Computed values

* TiMoCo6 in No. 123, P4/mmm ordered phase, 67% dissimilar pairs: EAM (force field) total-energy difference E − E(ordered Fm-3m) 5.560 meV/atom
* Mn3Au4In in No. 139: DFT-PBEsol (remark: not the ground state) density of states within about 0.2 eV of the Fermi energy 0.511 states/eV per atom, DOS spin polarization near EF -36.43 %, maximum local spin moment 3.884 Bohr magnetons
* Zr3GeP in No. 2: rev-vdW-DF2 calculated band-gap energy 0.00 eV
* C14H16Cl2N2O6 in No. 2: DD-r2SCANH calculated minimum direct band gap 4.155 eV
* Ga5Al3Se7S in No. 156: r2SCAN+D3(BJ) direction-averaged hole mass mh (harmonic mean) 0.602 mₑ
* La7YO12 in No. 6: DFT-r2SCAN shortest Y–neighbor distance in the first coordination shell 2.316 Å, longest Y–X distance (X = first-shell neighbor) 2.693 Å
* MgPd2Ag in No. 225: DFT-HSE06 calculated band-gap energy 0.00 eV
* Ti2Ni2In in P4/mbm: DFT (LDA) density of states within about 0.2 eV of the Fermi energy 0.658 states/eV per atom
* InGa3Al4P8 in No. 160: DFT-PBEsol ΔHf -0.45 eV per atom
* Pb3Y2MoO9 in No. 164: revTPSS average electron effective mass 0.59 mₑ
* Zr5S2Se4Te4 in No. 156, fixed Pt5S2Se4Te4 cell: r2SCAN+D3(BJ) mean distance to the closest neighbouring atom 2.638 Å, avg. NN distance at the Zr site (6 neighbors) 2.663 Å
* Ti4NbMo3Fe4 in P2/m, at 4 GPa: r2SCAN-L calculated band-gap energy 0.00 eV
* MgIn2Se4 in No. 82: DFT-PBEsol bulk modulus B 29 GPa
* Tl2Ti2O7 in No. 12: SevenNet-l3i5 (machine-learned potential) shear modulus (VRH average) 25.54 GPa, Young's modulus (Voigt–Reuss–Hill average) 70.65 GPa, Poisson's ratio (Voigt–Reuss–Hill average) 0.383, longitudinal sound velocity vl (polycrystalline) 4.681 km/s, S-wave velocity of the polycrystalline material 2.039 km/s, Debye temperature (elastic) 277.1 K
* CS2 in No. 62: PET-OMat-S+D3(BJ) (machine-learned potential) (remark: without LO-TO splitting) highest-frequency Γ mode without LO–TO splitting 1547 1/cm [expt.: CS2 (Cmce): highest zone-centre phonon 1530 cm⁻¹ (ATR infrared)]
* Co5CuAl4 in No. 123: DFT-r2SCAN theoretical density 6.840 g/cm^3, mean distance to the closest neighbouring atom 2.445 Å, lattice constant a 2.850 Å, c-axis lattice parameter 13.93 Å, mean first-shell distance ⟨R⟩ for the Co site 2.592 Å
* GeSi7 in No. 8, -1.6% (010) biaxial strain: DFT-PBEsol strain energy per atom 6.656 meV/atom, average in-plane stress (σxx + σyy)/2 (tensile > 0) -3.286 GPa
* NiAg8 in No. 139: MACE-MPA-0 (machine-learned potential) shear modulus (VRH average) 29.06 GPa, Young's modulus (Voigt–Reuss–Hill average) 78.57 GPa, elastic constant C11 136.2 GPa, elastic constant C12 48.93 GPa, elastic constant C13 78.97 GPa, elastic constant C33 108.1 GPa
* rock-salt ZnSe: PBEsol+SOC density of states within about 0.2 eV of the Fermi energy 0.369 states/eV per atom, average Fermi velocity 4.589 10⁵ m/s
* WP in No. 109: DFT-PBEsol bulk modulus B 262 GPa
* LiHgSeH in No. 166: DFT-PBEsol direction-averaged hole mass mh (harmonic mean) 0.322 mₑ
* Rb2Ag2HfO4 in No. 21: DFT-PBEsol (remark: doubtful) mean electronic dielectric constant ε∞ 3.598, direction-averaged n(0) 1.897
* Au6In2Ge in No. 12: DFT-PBEsol ΔHf -0.07 eV per atom
* CrMo4Ni in No. 156: DFT-r2SCAN (remark: doubtful: the run may have ended in a false, metastable or unconverged electronic or spin state) density of states within about 0.2 eV of the Fermi energy 1.090 states/eV per atom, maximum local spin moment 0.001 Bohr magnetons
* Zr2PdZn in Fm-3m: PET-MAD-S 1.6 (machine-learned potential) lowest optical-branch frequency at the BZ center (negative for an imaginary mode) 70.79 1/cm
* TlKIn2O2 in No. 8, at 8 gigapascals: DFT-PBEsol atomic volume 18.1 Å³ per atom
* BaAl2Zr2O8 in No. 147: revPBE0 calculated minimum direct band gap 6.962 eV
* B19 TiPt in Pmma, +4.5% uniaxial strain along [010]: r2SCAN+rVV10 atomic volume 15.7 Å³ per atom [expt.: unstrained TiPt (Pm-3m): volume 16.26 Å³/atom (diffraction)]
* α-AgAlO2, uniaxially strained by +0.75% along [11-20]: DFT (LDA) average electron effective mass 0.51 mₑ
* Au2Ge in No. 225: SCAN density of states within about 0.2 eV of the Fermi energy 0.364 states/eV per atom, average Fermi velocity 11.28 10⁵ m/s
* CuFeBr2I2 in P1, +2% biaxial strain in the (001) plane: MACE-MPA-0 (machine-learned potential) atomic volume 37.9 Å³ per atom
* Sc2NbVO8 in No. 119: DFT-HSE06 ΔHf -3.08 eV per atom